Simulation summary

Q: What does DFT-HSE06 give for orthorhombic hafnium zirconium nitride (HfZr2N4) [Pnma, No. 62]?
A: The computed band gap is 0.84 eV.

Task: estimate the r2SCANh result for tetragonal strontium europium manganese oxide (SrEuMnO4) [I4mm, No. 107].
Answer: computed band gap 0.00 eV

Q: What does HSE06+D3 give for wurtzite-derived orthorhombic zinc tin nitride [Pna2_1, No. 33]?
A: The computed band gap is 1.50 eV.

Experimentally, Cd0.2Zn0.8Se (alloy, zincblende, F-43m) has a band gap of 2.37 eV (film, 300 K, spectroscopic ellipsometry).
Q: What does G0W0 with spin-orbit coupling give for tetragonal cadmium zinc selenide (CdZn4Se5) [I-4m2, No. 119]?
A: The computed band gap is 2.31 eV.

Q: What does DFT-HSE06 give for ScAl3N4 [Cm]?
A: The computed band gap is 5.03 eV.

Experiment gives BaHf0.5Ti0.5O3 (alloy, amorphous) an optical gap of 4.6 eV (film, spectroscopic ellipsometry).
Q: What does DFT-r2SCAN give for tetragonal barium hafnium titanium oxide (Ba2HfTiO6) [P4mm, No. 99]?
A: The computed band gap is 2.94 eV.

Q: What does DFT-HSE06 give for tetragonal barium indium aluminum selenide (BaInAlSe4) [P4/nbm, No. 125]?
A: The computed band gap is 2.59 eV.

Q: What does DFT-HSE06 give for tetragonal Li8BiMg48Sc7O64 [I4/mmm, No. 139]?
A: The computed band gap is 4.82 eV.

Q: What does r2SCAN+rVV10 give for Li2HfSe2S [Immm]?
A: The computed band gap is 1.12 eV.

Q: What does r2SCAN+rVV10 give for rhombohedral calcium titanium antimonide (CaTiSb2) [R-3m, No. 166]?
A: The computed band gap is 0.00 eV.

Task: estimate the DFT-r2SCAN result for orthorhombic intermetallic Mn5Fe [Cmmm, No. 65].
Answer: computed band gap 0.00 eV

Q: What does r2SCAN0 give for tetragonal barium peroxide?
A: The computed band gap is 4.74 eV.

Task: estimate the DFT-r2SCAN result for tetragonal intermetallic GdMgTl2 [P4/mmm, No. 123].
Answer: computed band gap 0.00 eV

Q: What does DFT-HSE06 give for rhombohedral thallium yttrium selenide (TlYSe2) [R-3m, No. 166]?
A: The computed band gap is 1.75 eV.

Task: estimate the DFT-r2SCAN result for monoclinic zirconium titanium nitride (ZrTi2N) [C2/m, No. 12].
Answer: computed band gap 0.00 eV

Task: estimate the r2SCANh result for HgCdSeS [R3m].
Answer: computed band gap 0.67 eV